Computed values

| crystal | space group | system | functional | remark | result | lab value |
|---|---|---|---|---|---|---|
| hexagonal MoP (molybdenum phosphide) | P-6m2 | (10-10) plane strained biaxially by +4.5%, remaining dimensions unchanged | PET-OMat-S (machine-learned potential) | without LO-TO splitting | highest Γ-point phonon frequency 351 cm-1 | unstrained MoP (P-6m2): highest zone-centre phonon 409 cm⁻¹ (single crystal, Raman at room temperature) |
| InCu2Sb | P-6m2 | - | DFT (PBEsol) | - | electrical resistivity at 300 K 7.1 μΩ·cm | - |
| antifluorite lithium telluride | Fm-3m | - | DFT (PBE) | - | hole effective mass mh* harmonically averaged over directions 0.461 m_e | - |
| cubic Li2RhAl | F-43m | - | DFT-LDA | - | V/N 12.8 Å³ per atom | volume 13.57 Å³/atom (diffraction) |
| orthorhombic WNbC2 | Pmm2 | lattice fixed to that of WVC2 | PW91 | - | electronic DOS in a window of about ±0.2 eV centered on the Fermi energy 0.522 states/eV per atom; average vF 4.181 10⁵ m/s | - |
| TiCrC2 | R-3m | - | DFT (PBEsol) | - | bulk modulus B0 309 GPa | - |
| rock-salt MgS | Fm-3m | -1% biaxial strain in the (001) plane | MS2 | - | electron band mass 0.35 m_e | - |
| tetragonal Zn2STe | P-4m2 | - | PET-OMAD-S (machine-learned potential) | - | second-order elastic constant C44 35.02 GPa; νH 0.293; longitudinal acoustic velocity (polycrystalline average) 4.362 km/s; speed of sound (shear waves, polycrystal) 2.362 km/s; elastic-constant Debye temperature TD 274.4 K | - |